First-principles data

Within r2SCAN, ZnPt<sub>4</sub>Sc<sub>3</sub> (P4/mmm) (remark: metallic, and in good metals electrons carry most of the heat) is found to have a bulk over shear modulus of 3.00, a longitudinal sound speed of 4.35 km/s, a transverse sound speed of 2.09 km/s, a mean sound speed of 2.35 km/s, a Debye temperature of 273 K and a minimum lattice thermal conductivity of 0.72 W/(m K).
Mg5PtAu4 (P4/mmm) was studied in r2SCAN (remark: metallic, and in good metals electrons carry most of the heat), where its bulk over shear modulus equals 3.50, its longitudinal sound speed equals 3.57 km/s, its transverse sound speed equals 1.62 km/s, its mean sound speed equals 1.83 km/s, its Debye temperature equals 211 K and its minimum lattice thermal conductivity equals 0.57 W/(m K).
RhMgDy<sub>4</sub> (F-43m) was studied in r2SCAN (remark: metallic, and in good metals electrons carry most of the heat), where its bulk over shear modulus equals 2.28, its longitudinal sound speed equals 3.33 km/s, its transverse sound speed equals 1.75 km/s, its mean sound speed equals 1.96 km/s, its Debye temperature equals 195 K and its minimum lattice thermal conductivity equals 0.43 W/(m K).
Cs<sub>2</sub>ThAs<sub>2</sub>O<sub>8</sub> (I4<sub>1</sub>/amd) was studied in r2SCAN, where its bulk over shear modulus equals 2.57, its longitudinal sound speed equals 4.56 km/s, its transverse sound speed equals 2.31 km/s, its mean sound speed equals 2.59 km/s, its Debye temperature equals 287 K and its minimum lattice thermal conductivity equals 0.71 W/(m K).
K3BeF5 (I4/mcm) was studied in r2SCAN, where its bulk over shear modulus equals 1.78, its longitudinal sound speed equals 4.83 km/s, its transverse sound speed equals 2.74 km/s, its mean sound speed equals 3.04 km/s, its Debye temperature equals 368 K and its minimum lattice thermal conductivity equals 0.94 W/(m K).
B2AsP (I-42d) was studied in r2SCAN, where its bulk over shear modulus equals 1.00, its longitudinal sound speed equals 9.29 km/s, its transverse sound speed equals 6.08 km/s, its mean sound speed equals 6.66 km/s, its Debye temperature equals 851 K and its minimum lattice thermal conductivity equals 2.2 W/(m K).
Within r2SCAN, Pd<sub>5</sub>NiSc<sub>6</sub> (Immm) (remark: metallic, and in good metals electrons carry most of the heat) is found to have a bulk over shear modulus of 2.90, a longitudinal sound speed of 5.08 km/s, a transverse sound speed of 2.47 km/s, a mean sound speed of 2.77 km/s, a Debye temperature of 318 K and a minimum lattice thermal conductivity of 0.83 W/(m K).
Within r2SCAN, AlPt<sub>3</sub>Y<sub>2</sub>Si<sub>4</sub> (P-4m2) (remark: metallic, and in good metals electrons carry most of the heat) is found to have a bulk over shear modulus of 2.92, a longitudinal sound speed of 5.03 km/s, a transverse sound speed of 2.44 km/s, a mean sound speed of 2.74 km/s, a Debye temperature of 316 K and a minimum lattice thermal conductivity of 0.83 W/(m K).
Within r2SCAN, FeAsTe (P2<sub>1</sub>/c) is found to have a bulk over shear modulus of 1.19, a longitudinal sound speed of 5.60 km/s, a transverse sound speed of 3.52 km/s, a mean sound speed of 3.88 km/s, a Debye temperature of 441 K and a minimum lattice thermal conductivity of 1.0 W/(m K).
InAsS<sub>4</sub> (I-4) was studied in r2SCAN+rVV10, where its bulk over shear modulus equals 1.92, its longitudinal sound speed equals 3.37 km/s, its transverse sound speed equals 1.87 km/s, its mean sound speed equals 2.08 km/s, its Debye temperature equals 211 K and its minimum lattice thermal conductivity equals 0.46 W/(m K).
CrFeRh2 (Pmmm) was studied in r2SCAN (remark: metallic, and in good metals electrons carry most of the heat), where its bulk over shear modulus equals 1.76, its longitudinal sound speed equals 6.05 km/s, its transverse sound speed equals 3.44 km/s, its mean sound speed equals 3.82 km/s, its Debye temperature equals 481 K and its minimum lattice thermal conductivity equals 1.3 W/(m K).
In<sub>2</sub>Pt<sub>9</sub>W (P4/mmm) was studied in r2SCAN (remark: metallic, and in good metals electrons carry most of the heat), where its bulk over shear modulus equals 2.84, its longitudinal sound speed equals 4.28 km/s, its transverse sound speed equals 2.09 km/s, its mean sound speed equals 2.35 km/s, its Debye temperature equals 278 K and its minimum lattice thermal conductivity equals 0.75 W/(m K).
Ag9Au2Zn (P4/mmm) was studied in r2SCAN (remark: metallic, and in good metals electrons carry most of the heat), where its bulk over shear modulus equals 3.87, its longitudinal sound speed equals 3.59 km/s, its transverse sound speed equals 1.57 km/s, its mean sound speed equals 1.78 km/s, its Debye temperature equals 206 K and its minimum lattice thermal conductivity equals 0.57 W/(m K).
Ba<sub>4</sub>Se<sub>3</sub> (R-3m) was studied in r2SCAN+rVV10 (remark: metallic, and in good metals electrons carry most of the heat), where its bulk over shear modulus equals 2.81, its longitudinal sound speed equals 3.00 km/s, its transverse sound speed equals 1.47 km/s, its mean sound speed equals 1.66 km/s, its Debye temperature equals 143 K and its minimum lattice thermal conductivity equals 0.28 W/(m K).
Within r2SCAN, Al<sub>3</sub>PdLa<sub>2</sub> (P6<sub>3</sub>/mmc) (remark: metallic, and in good metals electrons carry most of the heat) is found to have a bulk over shear modulus of 2.01, a longitudinal sound speed of 4.66 km/s, a transverse sound speed of 2.55 km/s, a mean sound speed of 2.84 km/s, a Debye temperature of 304 K and a minimum lattice thermal conductivity of 0.70 W/(m K).
Within r2SCAN, Cu<sub>4</sub>Mg<sub>3</sub>Sc (P4/mmm) (remark: metallic, and in good metals electrons carry most of the heat) is found to have a bulk over shear modulus of 1.84, a longitudinal sound speed of 5.30 km/s, a transverse sound speed of 2.97 km/s, a mean sound speed of 3.31 km/s, a Debye temperature of 394 K and a minimum lattice thermal conductivity of 1.0 W/(m K).
Within r2SCAN, Ru2Sb2O7 (Fd-3m) is found to have a bulk over shear modulus of 1.54, a longitudinal sound speed of 6.82 km/s, a transverse sound speed of 4.03 km/s, a mean sound speed of 4.46 km/s, a Debye temperature of 587 K and a minimum lattice thermal conductivity of 1.6 W/(m K).
Within r2SCAN, Cu6VWSe8 (F-43m) is found to have a bulk over shear modulus of 2.03, a longitudinal sound speed of 3.24 km/s, a transverse sound speed of 1.77 km/s, a mean sound speed of 1.97 km/s, a Debye temperature of 209 K and a minimum lattice thermal conductivity of 0.48 W/(m K).
Within r2SCAN, Zn<sub>4</sub>Ba<sub>3</sub>Ge<sub>2</sub> (C2/m) (remark: metallic, and in good metals electrons carry most of the heat) is found to have a bulk over shear modulus of 1.68, a longitudinal sound speed of 3.64 km/s, a transverse sound speed of 2.10 km/s, a mean sound speed of 2.33 km/s, a Debye temperature of 229 K and a minimum lattice thermal conductivity of 0.47 W/(m K).
NiCu5Au6 (Immm) was studied in r2SCAN (remark: metallic, and in good metals electrons carry most of the heat), where its bulk over shear modulus equals 4.96, its longitudinal sound speed equals 3.70 km/s, its transverse sound speed equals 1.48 km/s, its mean sound speed equals 1.67 km/s, its Debye temperature equals 205 K and its minimum lattice thermal conductivity equals 0.63 W/(m K).
Within r2SCAN+rVV10, MoVTe<sub>4</sub> (P-6m2) is found to have a bulk over shear modulus of 1.49, a longitudinal sound speed of 3.15 km/s, a transverse sound speed of 1.87 km/s, a mean sound speed of 2.07 km/s, a Debye temperature of 209 K and a minimum lattice thermal conductivity of 0.44 W/(m K).
Au<sub>2</sub>Pd<sub>3</sub>Zr (Cmmm) was studied in r2SCAN (remark: metallic, and in good metals electrons carry most of the heat), where its bulk over shear modulus equals 2.69, its longitudinal sound speed equals 4.35 km/s, its transverse sound speed equals 2.17 km/s, its mean sound speed equals 2.43 km/s, its Debye temperature equals 284 K and its minimum lattice thermal conductivity equals 0.74 W/(m K).
Ca8CuN2 (C2/m) was studied in r2SCAN (remark: metallic, and in good metals electrons carry most of the heat), where its bulk over shear modulus equals 2.25, its longitudinal sound speed equals 4.79 km/s, its transverse sound speed equals 2.53 km/s, its mean sound speed equals 2.83 km/s, its Debye temperature equals 277 K and its minimum lattice thermal conductivity equals 0.59 W/(m K).
paracostibite CoSbS was studied in r2SCAN, where its bulk over shear modulus equals 1.35, its longitudinal sound speed equals 5.89 km/s, its transverse sound speed equals 3.60 km/s, its mean sound speed equals 3.97 km/s, its Debye temperature equals 462 K and its minimum lattice thermal conductivity equals 1.1 W/(m K). When CoSbS (Pbca) is measured, the Debye temperature is 426 K (orthorhombic Pbca, single crystal, calorimetric, heat capacity). When CoSbS (phase not stated) is measured, the longitudinal speed of sound is 5878 m/s (ultrasonic) and the transverse speed of sound is 3542 m/s (ultrasonic).
Within r2SCAN, Ni6RhIr (P-6m2) (remark: metallic, and in good metals electrons carry most of the heat) is found to have a bulk over shear modulus of 3.23, a longitudinal sound speed of 5.38 km/s, a transverse sound speed of 2.52 km/s, a mean sound speed of 2.83 km/s, a Debye temperature of 373 K and a minimum lattice thermal conductivity of 1.1 W/(m K).
Zn<sub>4</sub>Ni<sub>5</sub>Co (P4/mmm) was studied in r2SCAN (remark: metallic, and in good metals electrons carry most of the heat), where its bulk over shear modulus equals 2.39, its longitudinal sound speed equals 5.57 km/s, its transverse sound speed equals 2.88 km/s, its mean sound speed equals 3.23 km/s, its Debye temperature equals 427 K and its minimum lattice thermal conductivity equals 1.2 W/(m K).
Within r2SCAN+rVV10, C<sub>8</sub>H<sub>8</sub>N<sub>2</sub>Br<sub>2</sub> (C2/m) is found to have a bulk over shear modulus of 1.89, a longitudinal sound speed of 3.14 km/s, a transverse sound speed of 1.75 km/s, a mean sound speed of 1.95 km/s, a Debye temperature of 256 K and a minimum lattice thermal conductivity of 0.72 W/(m K).
Ta2Nb3Mo3 (Immm) was studied in r2SCAN (remark: metallic, and in good metals electrons carry most of the heat), where its bulk over shear modulus equals 3.22, its longitudinal sound speed equals 5.17 km/s, its transverse sound speed equals 2.42 km/s, its mean sound speed equals 2.73 km/s, its Debye temperature equals 316 K and its minimum lattice thermal conductivity equals 0.84 W/(m K).
NiCo<sub>3</sub>Sc<sub>2</sub> (R-3m) was studied in r2SCAN (remark: metallic, and in good metals electrons carry most of the heat), where its bulk over shear modulus equals 2.30, its longitudinal sound speed equals 5.81 km/s, its transverse sound speed equals 3.05 km/s, its mean sound speed equals 3.41 km/s, its Debye temperature equals 425 K and its minimum lattice thermal conductivity equals 1.2 W/(m K).
Within r2SCAN, Ni2SnP (Pnma) (remark: metallic, and in good metals electrons carry most of the heat) is found to have a bulk over shear modulus of 2.30, a longitudinal sound speed of 5.37 km/s, a transverse sound speed of 2.82 km/s, a mean sound speed of 3.15 km/s, a Debye temperature of 385 K and a minimum lattice thermal conductivity of 1.0 W/(m K).
Within r2SCAN, AgIrLa<sub>2</sub>C (P4/mmm) (remark: metallic, and in good metals electrons carry most of the heat) is found to have a bulk over shear modulus of 2.32, a longitudinal sound speed of 4.29 km/s, a transverse sound speed of 2.24 km/s, a mean sound speed of 2.51 km/s, a Debye temperature of 265 K and a minimum lattice thermal conductivity of 0.61 W/(m K).
α-SnSe (Pnma) was studied in r2SCAN+rVV10, where its bulk over shear modulus equals 1.56, its longitudinal sound speed equals 3.06 km/s, its transverse sound speed equals 1.80 km/s, its mean sound speed equals 1.99 km/s, its Debye temperature equals 197 K and its minimum lattice thermal conductivity equals 0.41 W/(m K). Measurements on it find a longitudinal speed of sound of 2717 m/s (α), a transverse speed of sound of 1250 m/s (ultrasonic pulse echo) and a Debye temperature of 210 K (orthorhombic, 80 K).